First-principles data

Cd$_{7}$VSi$_{8}$As$_{4}$P$_{12}$ (P1) by hybrid DFT (HSE06) => volume 21.7 Å³ per atom
SnHg$_{11}$Cs$_{12}$Sb$_{12}$Se$_{36}$ (Cm) by HSEsol => volume 32.1 Å³ per atom
In$_{2}$Si$_{2}$O$_{7}$ (C2/m) by r2SCAN+rVV10 => volume 11.9 Å³ per atom; vs observed: volume 11.89 Å³/atom (300 K, diffraction)
Sr$_{3}$Ge$_{2}$As$_{4}$ (C2/c) by DFT (r2SCAN) => volume 28.0 Å³ per atom; vs observed: Sr3Ge2As4 (P21/c): volume 27.21 Å³/atom (diffraction)